Ir₄In₃Pb₃ [P2/c] (SL with (m, n) = (2, 2)) was studied in DFT (PBEsol), where its formation energy equals 0.11 eV/atom. Within PET-OMat-S (machine-learned potential), W2CoIr [Pmma] (1 + 1 superlattice) is found to have a formation energy of -0.11 eV/atom. In experiments on ZnTe (F-43m), the formation enthalpy is -0.6177 eV/atom (experimental value from handbooks). Within RPA@r2SCAN, rock-salt ZnTe [Fm-3m] is found to have a formation energy of -0.28 eV/atom. Within AM05, TaW₃ [Fm-3m] (remark: doubtful: it includes the strain energy of another functional's geometry) is found to have a formation energy of -0.07 eV/atom. Within hybrid DFT (HSE06), Ti₂GaC MAX phase [P6₃/mmc] (remark: doubtful: it includes the strain energy of another functional's geometry) is found to have a formation energy of -0.90 eV/atom. ordered HgSn₀.₅Ge₀.₅P₂ [I-4] was studied in vdW-DF2 (remark: doubtful: it includes the strain energy of another functional's geometry), where its formation energy equals 0.17 eV/atom. Within DFT (r2SCAN), A15 V₃Al is found to have a formation energy of -0.16 eV/atom. Within hybrid DFT (HSE06), Ga₂VPO₈ [P-4] (SL with (m, n) = (1, 1)) is found to have a formation energy of -2.28 eV/atom. LaPd₂SbAs [P4/nmm] was studied in PET-OMat-S (machine-learned potential), where its formation energy equals -0.93 eV/atom. Y2Pt4PbGe [P-3m1] (1 + 1 superlattice) was studied in DFT (PBEsol), where its formation energy equals -0.86 eV/atom. Within DFT (r2SCAN), HfSc₂Au [P4/mmm] is found to have a formation energy of -0.40 eV/atom. AgPtCu₂ [P2/m] (SL with (m, n) = (3, 3)) was studied in mBEEF (remark: doubtful: it includes the strain energy of another functional's geometry), where its formation energy equals -0.01 eV/atom. Within revTPSS, LaRuAl₃ [Pm-3m] (remark: doubtful: it includes the strain energy of another functional's geometry) is found to have a formation energy of -0.45 eV/atom. Pb2CdS3 [Immm] was studied in DFT (LDA) (remark: doubtful: it includes the strain energy of another functional's geometry), where its formation energy equals -0.67 eV/atom. Co₂PtNi₃ [Amm2] was studied in TM (remark: doubtful: it includes the strain energy of another functional's geometry), where its formation energy equals 0.00 eV/atom. Within DFT (PBEsol), CrMoB₃ [Amm2] (SL with (m, n) = (1, 1)) is found to have a formation energy of -0.44 eV/atom. Within DFT (PBEsol), WBC [P2/m] (SL with (m, n) = (1, 1)) is found to have a formation energy of 0.03 eV/atom. Within DFT (r2SCAN), HfZrN [P2/m] is found to have a formation energy of -1.36 eV/atom. Within DFT (PBEsol), Ni₂Au [P-3m1] is found to have a formation energy of 0.18 eV/atom. CdHgC2N4 [P-3m1] (3 + 3 superlattice) was studied in PET-MAD-S 1.6 (machine-learned potential), where its formation energy equals 0.17 eV/atom. TaNbAu8Ag2 [P4/mmm] (2 + 2 superlattice) was studied in GAM, where its formation energy equals 0.04 eV/atom. Pd₅Pt₅Ru₂ [Pmma] (SL with (m, n) = (2, 2)) was studied in DFT (r2SCAN), where its formation energy equals 0.06 eV/atom. ordered GeAs₀.₅P₀.₅ [Amm2] (SL with (m, n) = (3, 3)) was studied in SOGGA, where its formation energy equals -0.01 eV/atom. Sc₄AuCu₂Cd [R-3m] was studied in optPBE-vdW, where its formation energy equals -0.42 eV/atom. Within DFT (PBEsol), VFePt₂ [P4/mmm] (remark: doubtful) is found to have a formation energy of -0.44 eV/atom. FeCoRuGe [R-3m] (SL with (m, n) = (2, 2)) was studied in PET-OMat-S (machine-learned potential), where its formation energy equals -0.14 eV/atom. Within mBEEF, Cr₂C [I4/mcm] (remark: doubtful: it includes the strain energy of another functional's geometry) is found to have a formation energy of 0.29 eV/atom. Fe6AlCd [Pm-3] (1 + 1 superlattice) was studied in DFT (PBEsol), where its formation energy equals 0.14 eV/atom. Within DFT (r2SCAN), Y₄Zn₂MgAl [P4/mmm] (SL with (m, n) = (1, 1)) is found to have a formation energy of -0.36 eV/atom. Within DFT (PBEsol), ordered AgAl₀.₅Ga₀.₅O₂ [P-3m1] (SL with (m, n) = (3, 3)) is found to have a formation energy of -1.65 eV/atom. TiPtSi₂ [Cmcm] was studied in hybrid DFT (HSE06), where its formation energy equals -0.73 eV/atom. ordered SrYO₂I₀.₅Br₀.₅ [P4mm] (SL with (m, n) = (1, 1)) was studied in vdW-DF2 (remark: doubtful: it includes the strain energy of another functional's geometry), where its formation energy equals -3.23 eV/atom.